crystal, symmetry, system, method, result, experiment
Sc2TaB6, P6/mmm, -, "the Boltzmann equation for a metal (on r2SCAN's electron-phonon coupling, with PBEsol's spin-orbit correction)", "mean free path of electrons at 300 K in r2SCAN, with any correction for spin-orbit coupling 19.8 nm; phonon-limited resistivity at 300 K in r2SCAN, with any correction for spin-orbit coupling 7.98 μΩ cm; resistivity at 300 K of a square wire 8 nm wide in r2SCAN, with any correction for spin-orbit coupling 21.9 μΩ cm; Drude lifetime of the electrons at 300 K in r2SCAN, with any correction for spin-orbit coupling 24.1 fs; ratio of the highest to the lowest resistivity by direction 1.20; phonon-limited resistivity at 300 K along the best direction 7.54 μΩ cm", -
tetragonal Fe2B, -, -, r2SCAN meta-GGA, formation energy -0.24 eV per atom, formation enthalpy = -17 kcal/mol (298 K)
CuMnInSe3, Cm, -, "r2SCAN+rVV10 with independent particles and HSE06's gap, where absorption reaches 1 per μm", photon energy at which absorption reaches 1 per μm 1.45 eV, -
NaGeBO4, I-4, -, r2SCAN meta-GGA, formation energy -2.19 eV per atom, -
V4CrOs, P3m1, -, r2SCAN meta-GGA, calculated band gap 0.00 eV, -
Ca3Ir2O9, R-3c, -, r2SCAN meta-GGA, formation energy -1.75 eV per atom, -
ScCrOSe2, Pnma, -, r2SCAN meta-GGA, shear modulus 24 GPa; Young's modulus 64 GPa, -
Cu2GeSeS2, Imm2, temperature: 300, Boltzmann equation in the hybrid HSE06, "mean lattice thermal conductivity at 300 K by the Boltzmann equation in HSE06 3.52 W/(m K); lattice thermal conductivity in its worst direction at 300 K by the Boltzmann equation in HSE06 2.96 W/(m K); ratio of the best direction's lattice thermal conductivity to the worst's at 300 K by the Boltzmann equation in HSE06 1.42; mean width of the phonons, as a share of their frequency, at 300 K by the Boltzmann equation in HSE06 3.98 %; share of the lattice thermal conductivity that is tunnelling between modes at 300 K by the Boltzmann equation in HSE06 3.28 %", -
TiV2O4, Fd-3m, -, "r2SCAN+U, from the elastic constants", longitudinal sound speed of a polycrystal 7.69 km/s; shear sound speed of a polycrystal 3.84 km/s; Debye temperature from the elastic constants 576 K, -
LiScGeO4, Pnma, -, r2SCAN+U, shear modulus 63 GPa; Young's modulus 157 GPa, -
TmMoO4Cl, C2/m, (20-1) surface, r2SCAN meta-GGA, surface energy 0.46 J/m², -
Ba3Al2As4, Pnma, -, "r2SCAN, on the structure from HSEsol, of the electrons alone, at long wavelengths", refractive index in r2SCAN 2.925; birefringence in r2SCAN 0.100, -
Zr2N2Se, P6_3/mmc, -, r2SCAN meta-GGA, density 6.27 g/cm³; energy above competing phases -155 meV/atom; cohesive energy 6.59 eV/atom, -
CaRu2O6, P-31m, (10-12)-oriented surface, r2SCAN meta-GGA, surface energy 0.95 J/m², -
Sc4Pt2In5, Pbam, -, "Meep, on r2SCAN", wire-grid extinction ratio at 365 nm 28.4 dB; wire-grid transmittance at 365 nm 66 %, -
AlN, F-43m, -, r2SCAN+rVV10, calculated least direct gap 4.83 eV, "AlN (F-43m): smallest direct gap = 5.93 eV (film, spectroscopic ellipsometry)"